Formula  Symmetry  Case  Theory  Remark  Work function [eV]  experimental value
Mg2CuNiGe2  Ibam  (010) surface, 12.3 Å film  DFT-HSE06  -  3.8  -
ZrRuPdGa  I-4m2  (100) facet, t_film = 4.2 Å  DFT-r2SCAN  -  3.9  -
MgRh4Se8  F-43m  (001) surface, 10.4 Å film  r2SCAN+SOC  -  5.6  -
TaPt5  Cmmm  (010) surface, 17.7 Å film  DFT-r2SCAN  -  4.9  -
Mg2RuGa  P6_3/mmc  (10-10) facet, t_film = 11.2 Å  r2SCAN-L  -  3.6  -
Zr3Fe2Cu  -  slab cut parallel to the (110) plane, approx. thickness 9 Å, Zn instead of the outermost Cu  DFT-HSE06  -  4.2  -
RhGa4  P-42_1c  (001) facet, t_film = 13.0 Å  optB88-vdW  -  4.5  -
Sr3Mg2Al4  C2/m  (110) surface, 8.8 Å film  DFT-HSE06  -  3.0  -
Co2Pd2Ni3  Imm2  (010) facet, t_film = 8.8 Å  DFT (LDA)  -  4.9  -
Sr3PdCu  P2_1/m  (010) facet, t_film = 8.3 Å  r2SCAN+rVV10  -  2.7  -
TaSe2  Cmce  two-dimensional structure, 2 layers thick  HSE06+D3(BJ)  -  5.6  TaSe2 (P63/mmc): work function = 5.5 eV (film, 4 layers, in-situ ultraviolet photoemission)
YPd3Au4  I4/mmm  (100) facet, t_film = 10.2 Å  DFT-HSE06  -  4.5  -
Nb3WCN3  P3m1  (11-20) facet, t_film = 5.9 Å  r2SCAN+D3(BJ)-ATM  -  4.2  -
MgScPd4Sn2  R-3m  (11-20) facet, t_film = 9.1 Å  r2SCAN+SOC  -  4.1  -
WSnS2Te2  Cm  two-dimensional structure, 2 layers thick  optB88-vdW  doubtful  5.6  -
Au4Ag5  I4/mmm  (110) surface, 6.1 Å film  DFT-PBEsol  doubtful: the k-mesh, or the interpolation on it, may be too coarse  4.8  -